| Compound | Symmetry | System | Method | Remark | Result | measured |
|---|---|---|---|---|---|---|
| tetragonal Au2 Pd2 Zn1 | I4/mmm, tetragonal | - | PET-OMAD-S (machine-learned potential) | - | incompressibility 167 GPa | - |
| tetragonal Ca4 Zn1 | I4/m, tetragonal | - | PET-OMAD-S (machine-learned potential) | - | min. optical phonon freq. at Γ (imag. as negative) 81.16 cm⁻¹ | - |
| In2Ga2AlAs5 | Imm2 | - | GFN1-xTB (tight binding) | - | volume 24.0 Å3/atom | - |
| tetragonal Mo5 Ta1 Zr2 | I4/mmm, tetragonal | - | PET-OMAD-S (machine-learned potential) | - | min. optical phonon freq. at Γ (imag. as negative) 105.3 cm⁻¹ | - |
| orthorhombic Cd1 P1 Sb1 Sr2 | Cmc2_1, orthorhombic | on the lattice of Sr2CdAsSb | TASK | - | calculated minimum direct band gap 1.342 eV | - |
| tetragonal Ag2 Au1 Ba1 Pt1 | I4mm, tetragonal | - | MACE-MPA-0 (machine-learned potential) | - | incompressibility 59 GPa | - |
| chalcopyrite CdSnSb2 | - | +2.4% biaxial strain in the (100) plane | DFT-PBEsol | - | volume 34.9 Å3/atom | - |
| rhombohedral Br1 F1 I1 Sc1 | R3m, rhombohedral | - | vdW-DF-C09 | doubtful | directional harmonic mean hole mass ⟨1/mh*⟩⁻¹ 0.562 m_0 | - |
| monoclinic Au1 La1 O2 S1 | P2_1, monoclinic | -3.6% biaxial strain in the (001) plane | HSE12 | without LO-TO splitting | maximum zone-center phonon frequency (no LO-TO splitting) 643 cm⁻¹ | - |
| Ba2In2O5 | Ima2 | +2.4% uniaxial strain along [100] | DFT-r2SCAN | - | static dielectric constant κ 15.2 | - |
| orthorhombic As3 In5 P1 Sb1 | Imm2, orthorhombic | - | SCAN+rVV10 | - | volume 28.7 Å3/atom | - |
| monoclinic La1 Nb1 S4 | P2/c, monoclinic | - | DFT-r2SCAN | - | conduction-band effective mass 1.19 m_0 | - |
| tetragonal Al1 Ca4 In1 La2 O2 | I4/mmm, tetragonal | - | vdW-DF-C09 | - | volume 23.3 Å3/atom | - |
| monoclinic Ac2 Cs2 S1 Se3 | Pm, monoclinic | - | HISS | - | calculated VBM–CBM gap 3.54 eV | - |
| rhombohedral Hg4 Se2 Te3 Zn1 | R3m, rhombohedral | -1% biaxial strain in the (11-20) plane | Stillinger-Weber (force field) | without LO-TO splitting | maximum zone-center phonon frequency (no LO-TO splitting) 292 cm⁻¹ | - |
| monoclinic S5 Te1 V1 W2 | Cm, monoclinic | - | rVV10 | - | net magnetic moment μ 0.06 μB/atom | - |
| monoclinic Li2 S1 Se1 Te2 Tl2 | C2, monoclinic | - | DFT-PBEsol | - | volume 28.7 Å3/atom | - |
| monoclinic Ge3 Pb1 Si3 Sn1 | Pm, monoclinic | +2% biaxial strain in the (001) plane | r2SCAN+SOC | - | DOS within ~0.2 eV of EF 0.044 states/eV per atom | - |
| orthorhombic tantalum disilicide | Fddd, orthorhombic | - | DFT-HSE06 | - | volume 14.5 Å3/atom | TaSi2 (P6422): volume 14.47 Å³/atom (diffraction) |
| rhombohedral Ag5 W1 | R32, rhombohedral | - | DFT-PBEsol | - | heat of formation 0.56 eV per atom | - |
| trigonal S2 Sn1 Zn1 | P3m1, trigonal | - | N12-SX | - | calculated VBM–CBM gap 1.62 eV | - |
| Sm6IrO12 | R-3 | - | DFT-r2SCAN | doubtful: the cell isn't fully relaxed | volume 14.3 Å3/atom | - |
| tetragonal Ba2 Cl2 F1 H1 | P-4m2, tetragonal | - | AFQMC | - | E_coh per atom 4.376 eV per atom | - |
| orthorhombic Ta1 Zr3 | Pmm2, orthorhombic | - | SOGGA | - | heat of formation 0.13 eV per atom | - |
| cubic barium yttrium oxide | Fd-3m, cubic | +1.5% biaxial strain in the (110) plane | PET-OMAD-S (machine-learned potential) | - | volume 17.5 Å3/atom | - |
| RuCuAl2 | P63mc | - | HSE12s | doubtful | DOS within ~0.2 eV of EF 0.269 states/eV per atom | - |
| rhombohedral Ba1 S1 Sr1 Te1 | R3m, rhombohedral | - | WC | - | calculated VBM–CBM gap 1.54 eV | - |
| TlInBr2Cl | P1 | - | PET-OMAD-S (machine-learned potential) | - | heat of formation -0.92 eV per atom | - |
| trigonal Hf1 Nb1 Ta1 | P3m1, trigonal | - | DFT-r2SCAN | - | DOS within ~0.2 eV of EF 1.236 states/eV per atom; ⟨vF⟩ 3.297 10⁵ m/s; intraband plasma frequency ωp (isotropic average) 5.033 eV; Drude ħω_p (ab-plane component) 4.460 eV; c-axis Drude plasma frequency 6.018 eV; product of resistivity and electron mean free path, averaged over directions 8.082 10⁻¹⁶ Ω m² | - |
| rhombohedral Au1 Ir1 Te2 | R-3m, rhombohedral | - | PET-OMat-S (machine-learned potential) | - | heat of formation -0.18 eV per atom | - |
| In3SbAs2 | I-4m2 | - | MS0 | - | volume 30.6 Å3/atom | - |
| tetragonal Ag2 Si1 Te4 Zn1 | I-4, tetragonal | - | r2SCAN+rVV10 | - | conduction-band effective mass 0.12 m_0 | - |